ordered Hf₁.₅Zr₀.₅N [#9] by DFT (r2SCAN) -> average DOS within approximately ±0.4 eV of the Fermi level 0.395 states/eV per atom
Fe₆PtNi intermetallic [#123], -0.5% uniaxial strain along [100] by SevenNet-0 (machine-learned potential) -> average volume per atom 12 Å³/atom
thorium diantimonide (ThSb₂) [#129], +1.5% biaxial strain in the (110) plane by DFT (PBEsol) -> average volume per atom 29 Å³/atom; vs lab value: unstrained ThSb2 (P4/nmm): volume 28.97 Å³/atom (diffraction)
gold selenide Au₃Se₂ [#113] by PET-MAD-S 1.6 (machine-learned potential) -> lowest zone-centre optic mode frequency (negative when imaginary) -27.76 1/cm
chalcopyrite copper gallium sulfide [#122], started as I-42d by DFT (PBE) -> lowest zone-centre optic mode frequency (negative when imaginary) 76.57 1/cm
Mo₄S₆SeTe [#6], at 8 GPa by SevenNet-l3i5+D3(BJ) (machine-learned potential) -> average volume per atom 17 Å³/atom
IrZn intermetallic [#194] by DFT (r2SCAN) (remark: doubtful) -> average DOS within approximately ±0.2 eV of the Fermi level 0.586 states/eV per atom, avg. Fermi velocity v_F 6.442 10⁵ m/s
barium zirconium tin oxide Ba₂ZrSnO₆ [#123] by DFT (LDA) -> enthalpy of formation -3.1 eV atom⁻¹
aluminum indium nitride Al₅InN₆ [#157] by DFT (PBE) -> computed band gap 2.9 eV
chromium disulfide (CrS₂) [#227], spins alternating (001) planes by DFT (PBEsol) -> average volume per atom 16 Å³/atom
zinc-blende aluminum phosphide [#216], at 3 GPa by RPBE+D3 (remark: without LO-TO splitting) -> top zone-centre optical mode 452 1/cm; vs lab value: AlP (zincblende, F-43m) at ambient pressure: zone-centre TO phonon 54.5 meV
beta-Y2Si2O7 [C2/m], +0.5% uniaxial strain along [010] by DFT (PBE) -> distance from yttrium to the furthest atom in its first coordination sphere 2.332 Å, average lateral strain -0.161 %